DFT results

When Al1 Mg1 Pt6 (space group #225) is calculated with HSE06, the volume is 14.8 A^3/atom.
We ran HSE06 on ordered AuAlS0.5Te0.5Se (space group #5) and found that its calculated minimum direct band gap is 2.094 eV and its harmonic mean of the directional hole effective masses is 0.658 m_e.
We ran LAK on Ag2 Cu1 P1 Se4 (space group #82) and found that its effective mass of electrons is 0.14 m_e.
We ran revPBE0 on Si5 Sn1 (space group #119) (+3% uniaxial strain along [001], other dimensions held) and found that its calculated bandgap energy is 1.52 eV.
We ran LDA on Hf3 Pt1 Se8 (space group #164) and found that its calculated bandgap energy is 0.16 eV.
When Pd3Zn (space group Pm-3m) is calculated with PET-OMAD-S (machine-learned potential), the lowest zone-center optical phonon frequency (negative if imaginary) is 137.8 cm-1.
When Br2 H1 K1 (space group #15) is calculated with HSE06+BSE, the binding energy Eb of the lowest-energy direct exciton is 1.211 eV, the lowest bright exciton energy is 4.764 eV and the refractive index at 589 nm including excitonic effects is 1.856.
We ran PBEsol on RbHS (space group Cmcm) (+2% biaxial strain in the (001) plane, other dimensions held) and found that its static εr is 6.9.
We ran PBEsol on F6 Ge1 Ni1 (space group #148) and found that its crystal density is 4.396 g/cm^3, its mean nearest-neighbor separation is 1.838 Å, its unit-cell edge length a is 4.942 Å, its c-axis length is 13.14 Å and its ⟨d⟩ from the Ni site to its 4 NNs is 1.992 Å.
We ran PBEsol on Cd4HgS5 (space group R3m) (at 8 GPa) and found that its calculated bandgap energy is 0.66 eV.
When Ta5Al (space group Cmmm) is calculated with PBEsol, the lowest zone-center optical phonon frequency (negative if imaginary) is 66.87 cm-1.
When cadmium cyanamide (CdCN2) (space group #166) is calculated with PET-OMat-S (machine-learned potential), the volume is 13.7 A^3/atom. Experimentally, it has a volume of 13.10 Å³/atom (diffraction).
When Cu1 P1 Y1 (space group #187) is calculated with LDA, the volume is 16.6 A^3/atom.
We ran PET-MAD-S 1.6 (machine-learned potential) on beta-mercury sulfide (space group #216) and found that its volume is 26.2 A^3/atom. Experiment gives it a volume of 25.05 Å³/atom (diffraction).
We ran AM05 on strontium hexafluorozirconate (SrZrF6) (space group #225) (remark: doubtful) and found that its effective mass of electrons is 3.29 m_e.
When Ca1 Co1 Cu2 (space group #160) is calculated with PET-OMat-S (machine-learned potential), the elastic constant C44 is 14.07 GPa, the νH is 0.296, the aggregate compressional wave velocity VP is 4.443 km/s, the S-wave velocity of the polycrystalline material is 2.392 km/s and the ΘD (elastic) is 304.6 K.